Simulation summary

| formula | symmetry | case | method | result | experimental value |
|---|---|---|---|---|---|
| RuAl | P4/mmm | -2.4% biaxial strain in the (001) plane | AM05 | density of electronic states g(E) within roughly 0.4 eV on either side of the Fermi level 0.706 states/eV per atom | - |
| ordered Cd0.5Zn0.5Se | P3m1 | - | MACE-MPA-0 (machine-learned potential) | volume 27 Å³/atom | - |
| Ca2N | R-3m | (11-20) surface, 8.9 Å film | r2SCAN+D3(BJ) | work function 2.3 eV | Ca2N (R-3m): work function = 3.5 eV (photoemission) |
| Mn2PAsS6 | - | neutral S vacancy defect (next to 1 P) in a sheet, 30 atoms/cell | DFT (PBE) | out-of-plane distance between the outermost atoms 3.221 Å; maximum displacement of a host atom from its unrelaxed position 0.440 Å | - |
| MgZnF4 | Cmmm | (010) surface, 13.5 Å film | HSE06@PBE | ionization energy 10.2 eV | - |
| Pt3Te2Se4 | C2/m | - | PBE+D3(BJ) | mean nearest-neighbour (NN) distance of tellurium for a coordination number of 3 2.659 Å | - |
| CdI2-type GeI2 | - | freestanding sheet, layer count 1 | DFT (PBE) | electron affinity 3.7 eV | - |
| SnSe2 | - | neutral Se vacancy defect in a sheet, selenium-rich, 36 atoms/cell | MACE-MPA-0+D3(BJ) (machine-learned potential) | formation energy 1.3 eV | - |
| HfSiC2 | R3m | (11-20) facet, 8.3 Å thin film | DFT (LDA) | calculated band gap E_g 0.7 eV | - |
| ordered Ge0.25Si0.75O2 | P2/m | neutral Si vacancy defect (site 1 of 2), 48 atoms/cell | DFT (PBEsol) | mean outward relaxation of the nearest neighbours around the defect 0.125 Å; maximum displacement of a host atom from its unrelaxed position 0.185 Å | - |
| Au2AgSn | P-6m2 | - | DFT (PBEsol) | density of electronic states g(E) within roughly 0.2 eV on either side of the Fermi level 0.509 states/eV per atom; single-crystal elastic constant C11 88.25 GPa; single-crystal elastic constant C12 102.3 GPa; single-crystal elastic constant C13 89.02 GPa; single-crystal elastic constant C33 147.1 GPa; single-crystal elastic constant C44 28.23 GPa | - |
| PdAuSn8 | C222 | (010) facet, 11.5 Å thin film | PET-MAD-S 1.6 (machine-learned potential) | E_surf 0.4 J/m² | - |
| HfSnS2Se2 | Pm | neutral Se-on-S antisite (next to 1 Hf and 2 Sn), 24-atom cell | PBE+D3(BJ) | calculated E_LUMO − E_HOMO 0.000 eV | - |
| ordered In0.5Al0.5Sb | R3m | (11-20) facet, 9.1 Å thin film | PBE0@PBE | electron affinity 3.4 eV | - |
| Cd3Zn3TeS2Se3 | P31m | neutral Te-on-Se antisite, 36-atom cell, from the pure elements | MACE-MPA-0+D3(BJ) (machine-learned potential) | formation energy 0.5 eV | - |
| MoSi2-type FeAl2 | - | - | DFT (PBEsol) | unit-cell edge length a 2.971 Å; c-axis lattice parameter 8.475 Å | a = 3.031, c = 8.496 Å (powder XRD) |